compound	space group	case	method	remark	result	observed
Be3H4F2	C2, no. 5	-	HSE06	-	formation energy -1.13 eV atom⁻¹	-
Ta5Si3N	P63/mcm, no. 193	-	PBE	-	magnetization M 0.00 μB per atom	-
GaZn2CuTe4	Pmn21, no. 31	-	r2SCAN	-	theoretical density 5.75 g/cm³; ΔE vs. competing phases 12 meV atom⁻¹; cohesive energy per atom 2.79 eV atom⁻¹	-
Fe3LaNa2O9	P-3m1, no. 164	-	r2SCAN	-	average volume per atom 10.6 Å^3/atom	-
BaGa2Ge2O8	P21/c	-	r²SCAN+rVV10	-	average volume per atom 15.5 Å^3/atom	volume 15.61 Å³/atom (diffraction)
LiCuO2	C2/m	compare: structure	LDA	-	LDA equilibrium volume 8.83 Å^3/atom; E_f (LDA) -1.342 eV atom⁻¹	-
U4O4Te3	I4/mmm, no. 139	-	r2SCAN	-	formation energy -2.56 eV atom⁻¹	-
RbAgBrCl2	I4/m	-	HSEsol	-	computed band gap 0.00 eV	-
VPdAs	Pnma	-	r2SCAN	-	average volume per atom 15.5 Å^3/atom	-
AlBaF5	Immm, no. 71	-	r2SCAN	-	formation energy -3.98 eV atom⁻¹	-
Al2MgSe4	I-4, no. 82	-	r²SCAN+rVV10	-	average volume per atom 25.1 Å^3/atom	-
PdCs2As2	Cmcm, no. 63	-	r²SCAN+rVV10	-	formation energy -0.43 eV atom⁻¹	-
Fe3CaO5	Cmcm, no. 63	-	r²SCAN+U	-	magnetization M 0.00 μB per atom	-
WCr3O8	P2, no. 3	-	r²SCAN+U	-	theoretical density 6.44 g/cm³	-
AlNi2KO6	C2/m, no. 12	-	r²SCAN+rVV10	-	bulk modulus K 78 GPa	-
VRbCl3	P63/mmc, no. 194	element: V	r²SCAN+U+V (U and V by linear response)	-	r2SCAN+U+V band gap 5.84 eV	-
trirutile Ta2CrO6	P42/mnm, no. 136	-	r2SCAN	-	maximum local magnetic moment 2.52 μB; magnetisation μ_0M 0.00 T; Fermi-level spin polarization magnitude 0.0 %	-
CaSnO3	Pnma	-	PBE	-	theoretical density 5.36 g/cm³; ΔE vs. competing phases 15 meV atom⁻¹; cohesive energy per atom 5.11 eV atom⁻¹	density 5.572 g/cm³ (perovskite type, X-ray cell volume)
Rb2S2	Immm, no. 71	-	r²SCAN+rVV10	-	magnetization M 0.00 μB per atom	-
Li5Ta3S10	C2/m	no spin	r2SCAN	-	theoretical density 4.48 g/cm³; cohesive energy per atom 4.66 eV atom⁻¹; Fermi-level density of states 0.05 per eV per atom	-
CsTlPb2F6	R3	-	r²SCAN+rVV10	-	average volume per atom 20.4 Å^3/atom	-
Au3IBr	Cmcm, no. 63	-	r²SCAN+D4	-	theoretical density 9.32 g/cm³	-
Ho5O5Br3Cl2	P4/nmm, no. 129	-	r²SCAN+rVV10	-	average volume per atom 18.4 Å^3/atom	-
Co5Lu	P6/mmm, no. 191	-	PBE	-	average volume per atom 13.5 Å^3/atom	-
Mn2LiC2	I4/mmm, no. 139	-	r2SCAN	-	average volume per atom 11.7 Å^3/atom	-
SnNi4Mn4As3	Pm, no. 6	-	r2SCAN	-	magnetization M 1.27 μB per atom	-
Mn6NbP4	P-6m2, no. 187	-	LDA	-	maximum local magnetic moment 0.87 μB; magnetisation μ_0M 0.40 T; Fermi-level spin polarization magnitude 66 %; energy advantage of parallel spin alignment over the best alternative arrangement 10 meV per magnetic atom	-
CrK2Cl4F2	C2/m, no. 12	-	r²SCAN+U	the magnetic order is undecided	maximum local magnetic moment 1.69 μB; magnetisation μ_0M 0.00 T; energy advantage of parallel spin alignment over the best alternative arrangement -1 meV per magnetic atom	-
CrBO3	R-3c	-	r²SCANh	-	maximum local magnetic moment 2.47 μB; magnetisation μ_0M 0.00 T; energy advantage of parallel spin alignment over the best alternative arrangement -2 meV per magnetic atom	-
Co3NTe	Fd-3m, no. 227	-	PBEsol	-	magnetization M 0.00 μB per atom	-
ordered Mg0.5Hg0.5Te	P-4m2, no. 115	-	HSE06	-	formation energy -0.65 eV atom⁻¹	-
Gd3SbO3	C2/m, no. 12	-	PBE	-	computed direct gap E_g^dir 0.31 eV	-